compound; symmetry; system; theory; remark; volume [Å³/atom]; measured
trigonal BaHfN₂O₈; P3̄, #147; -; r2SCAN; -; 12; -
Bi7SbSe12; Pm; -; r²SCAN+D3(BJ); -; 28; -
rhombohedral Bi; R-3m; -1.5% uniaxial strain along [11-20]; PET-OMat-S (machine-learned potential); -; 36; unstrained Bi (R-3m): volume 35.07 Å³/atom (78 K, diffraction)
triclinic RbGaBr₆; P1, #1; -; PBEsol; -; 38; -
tetragonal CaCoRuGe₂; I4̄m2, #119; -; r2SCAN; -; 17; -
monoclinic ordered Cs₀.₅Rb₀.₅Au₃Se₂; Cm, #8; -; PBEsol; -; 25; -
rhombohedral MnIr₂Al₄; R3̄m, #166; -; PBEsol; -; 15; -
triclinic ordered Hf₀.₂₅Zr₀.₇₅O₂; P1, #1; (001) in-plane biaxial strain of +1.5%; PBEsol; -; 11; -
monoclinic NbWS₄; Cm, #8; -; r²SCAN+rVV10; -; 19; -
monoclinic Zn₂Pb₂GeO₈; C2/m, #12; -; MACE-MPA-0+D3(BJ) (machine-learned potential); -; 13; -
tetragonal TlCuSe; P4/nmm, #129; -; rev-vdW-DF2; -; 23; -
tetragonal Au₅Zn₃; P4/mmm, #123; at a pressure of 10 GPa; HSE06; -; 15; -
N3Cl; Cmc21; at 4 GPa; PET-OMat-S+D3(BJ) (machine-learned potential); -; 14; -
tetragonal CS₂; P4₂/mnm, #136; at a pressure of 2 GPa; r²SCAN+rVV10; -; 22; -
monoclinic Na₄GaCl₅; C2/m, #12; -; PET-OMat-S (machine-learned potential); -; 24; -
orthorhombic Rb₂CuAgHfTe₄; C222, #21; at a pressure of 1 GPa; PBEsol; -; 31; -
orthorhombic ordered Si₀.₅Ge₀.₄Sn₀.₁; Imm2, #44; -; GAM; -; 23; -
tetragonal MgCoNi₂B; P4/mmm, #123; -; r2SCAN; -; 11; -
monoclinic Y₃Mg₄Al₂; C2/m, #12; -; HSE06; -; 24; -
rhombohedral ScGe₂BiS₅; R3m, #160; -; optPBE-vdW; -; 24; -
orthorhombic Pd₆CoAl₂; Fmmm, #69; -; SevenNet-0 (machine-learned potential); doubtful: it relaxed to a cell whose proportions differ from the given one's by over 8%; 15; -
α-TeO₂; P4₁2₁2, #92; uniaxial strain ∥ [001]: +1%; TM; -; 14; unstrained TeO2 (P41212): volume 14.66 Å³/atom (diffraction)
orthorhombic BaAu; Pnma, #62; uniaxial strain ∥ [010]: -0.75%; PBEsol; -; 32; unstrained BaAu (Pnma): volume 32.83 Å³/atom (diffraction)
monoclinic ordered HfS₁.₅Te₀.₅; C2/m, #12; uniaxial strain ∥ [010]: -2%; rev-vdW-DF2; -; 24; -
orthorhombic Ca₃Zn₃Hg; Imm2, #44; -; PET-OMAD-S (machine-learned potential); -; 24; -
cubic HfFeCoIn; F4̄3m, #216; -; PBEsol; -; 14; -
InAl2P2As; P3m1; -; PBEsol; -; 23; -
Ir3Co4; R3m; -2% uniaxial strain along [1-100]; PET-OMat-S (machine-learned potential); -; 13; -
rhombohedral Pd₃Te₈; R3̄, #148; at a pressure of 4 GPa; PBEsol; -; 23; -
rhombohedral Ba₂LaRuO₆; R3̄, #148; uniaxial strain ∥ [11̄00]: -0.8%; PBEsol; -; 15; unstrained Ba2LaRuO6 (P-1): volume 15.59 Å³/atom (diffraction)
monoclinic NaLi₂Ba₃SbBi₂; Cm, #8; -; PBEsol; -; 33; -
InGaPSb; P-4m2; -; PET-MAD-S 1.6 (machine-learned potential); -; 27; -